compound  symmetry  case  method  remark  result  experiment
Mg7Se6Te  R3m  -  SevenNet-l3i5 (machine-learned potential)  -  lowest optical phonon at the zone centre (negative if imaginary) 27.38 cm⁻¹  -
Ca2CdO3  P-3m1  -  GGA-PBEsol  -  elastic Debye temperature 497.3 K  -
NbGaO2  R-3m  -  GGA-PBEsol  -  density of states within about 0.2 eV of the Fermi level 0.356 states/eV per atom; mean Fermi velocity 5.594 10⁵ m/s  -
Y4Zn3Ga  R-3m  +1.2% [1-100] uniaxial strain  PET-OMat-S (machine-learned potential)  -  energy relative to the unstrained cell 0.926 meV/atom; uniaxial stress, positive in tension 1.061 GPa  -
ordered Cd0.6Hg0.4S  Imm2  -  HSE  -  longest distance from S to its first shell of neighbours 2.566 Å  -
Cu5Sn  Cmmm  pressure: 16 GPa  r²SCAN  -  calculated band gap 0.00 eV  Cu5Sn (phase not stated) at ambient pressure: band gap 0 eV (metallic, no gap)
rock-salt TiO  -  -  r²SCAN  -  volume 9.7 Å³ per atom  volume 9.11 Å³/atom (diffraction)
CSe2  Pa-3  -  SCAN+rVV10  -  electron effective mass 1.75 electron masses  -
CaY2ZrO6  R3  +2.25% shear deformation between [0001] and [11-20]  SevenNet-0+D3(BJ) (machine-learned potential)  -  energy relative to the unstrained cell 1.283 meV/atom; shear stress 1.288 GPa  -
VMn2Ge  P4/mmm  biaxially strained by +2.4% in the (100) plane  OFR2  doubtful  magnetic moment 0.25 μB per atom  -
NaYbSe2  P6_3/mmc  -  GGA-PBEsol  4f levels left out  shear modulus (Hill average) 23.02 GPa; Young's modulus (Hill average) 58.73 GPa; elastic constant C11 92.49 GPa; elastic constant C12 26.36 GPa; elastic constant C13 21.19 GPa  -
SmIn2O4Cl  P4/mmm  at the lattice parameters of SmBi2O4Cl  HSE  -  density of states within about 0.2 eV of the Fermi level 0.276 states/eV per atom; spin polarisation near the Fermi level 99.51 %; largest spin moment on one atom 4.988 μB  -
C32H16B2Co2O8  P-1  -  DSH  -  calculated smallest direct gap 4.340 eV  -
WAlO4  Pmmm  -  GGA-PBEsol  -  density of states within about 0.4 eV of the Fermi level 0.201 states/eV per atom; energy relative to the P21/c order 89.93 meV/atom  -
MgZnIn2  R-3m  -  HSE  without LO-TO splitting  highest zone-center phonon 239 cm⁻¹  -
C10H24N2NiO6  C2  pressure: 1 GPa  TASK  -  largest spin moment on one atom 1.688 μB  -
Pb2TiBiSe6  R-3  biaxially strained by -3% in the (0001) plane  GGA-PBEsol  -  density of states within about 0.2 eV of the Fermi level 0.434 states/eV per atom; energy relative to the unstrained cell 5.904 meV/atom; mean in-plane stress, positive in tension -1.110 GPa  -
VMo2NbS8  P2/m  -  r²SCAN+rVV10  -  density of states within about 0.4 eV of the Fermi level 0.651 states/eV per atom  -
Ba4Cu2Au  P-1  ordered P-1 structure  HSE  -  density of states within about 0.4 eV of the Fermi level 0.678 states/eV per atom  -
ScIn2AlN4  P4/mmm  -  GGA-PBEsol  -  elastic Debye temperature 644.2 K  -
AgCd2GaTe4  Pm  -  r²SCAN  -  formation energy -0.39 eV per atom  -
RbBiCl6  R-3m  at the lattice parameters of CsBiCl6  HSEsol  -  calculated band gap 1.82 eV  -
L12 Ni3Al  -  +0.8% [111] uniaxial strain  GGA-PBEsol  -  lattice constant a 3.525 Å; density 7.701 g/cm³; mean distance to the nearest neighbour 2.484 Å; shortest distance from Ni to its first shell of neighbours 2.484 Å; longest distance from Ni to its first shell of neighbours 2.500 Å; mean transverse strain -0.164 %  unstrained Ni3Al (Pm-3m): a = 3.57 Å (property table); unstrained Ni3Al (Pm-3m): density 7.5 g/cm³
ordered Ge0.5Si0.5O2  P-42_1m  biaxially strained by +1.6% in the (100) plane  GGA-PBEsol  -  calculated smallest direct gap 2.688 eV  -
C5N4  R3c  +2.25% shear deformation between [1-100] and [11-20]  DD-RSH-CAM  -  calculated band gap 10.25 eV  -
Pt2Pd3Si4  P3m1  at 5 GPa  r²SCAN  -  density of states within about 0.2 eV of the Fermi level 0.350 states/eV per atom  -
Cu2InGaS4  I-42m  pressure: 1.5 GPa  HSEsol  -  calculated band gap 1.45 eV  -
V7Cu  I4/mmm  -  r²SCAN  -  bulk modulus 191 GPa  -
WTe2  P-6m2  biaxially strained by -1.5% in the (0001) plane  r²SCAN+rVV10  -  lattice constant a 3.496 Å; lattice constant c 29.27 Å; density 9.413 g/cm³; mean distance to the nearest neighbour 2.718 Å; shortest distance from W to its first shell of neighbours 2.717 Å; longest distance from W to its first shell of neighbours 2.719 Å  unstrained WTe2 (orthorhombic, Pmn21): density 9.49 g/cm³
KNbO3  Pm-3m  -  WC  -  volume 12.7 Å³ per atom  KNbO3 (P4mm): volume 12.98 Å³/atom (diffraction)
O  P41212  -  rVV10  -  density 1.507 g/cm³  O2 (solid, Pm-3n): density 1.3587 g/cm³ (54.361 K, solid at triple point)
YPd4Cu2Si  R-3m  +1.5% biaxial strain in the (0001) plane, other dimensions held  WC  -  density of states within about 0.2 eV of the Fermi level 0.473 states/eV per atom  -